Calculated properties

| Compound | Symmetry | System | Theory | Remark | Optical index n | Double refraction | lab value |
|---|---|---|---|---|---|---|---|
| wolframite-type MgWO4 | P2/c | - | r2SCAN0 | of the electrons alone, at long wavelengths | 1.94 | 0.172 | refractive index = 2.167 (at 1064 nm, greatest principal value, prisms) |
| galena (lead sulfide) | No. 225 | on the r2SCAN+rVV10 structure | DFT-HSE06 | on the structure from r²SCAN+rVV10, of the electrons alone, at long wavelengths | 3.65 | 0.000 | refractive index = 3.91 (average index) |
| perovskite RbMnF3 | Pm-3m | on the r2SCAN+rVV10 structure | DFT-HSE06 | on the structure from r²SCAN+rVV10, of the electrons alone, at long wavelengths | 1.51 | 0.000 | refractive index = 1.483 |
| Na2MoO4 | Fd-3m | - | r2SCAN+D3 | of the electrons alone, at long wavelengths | 1.68 | 0.000 | refractive index = 1.714 (powder, at 589 nm, grain immersion) |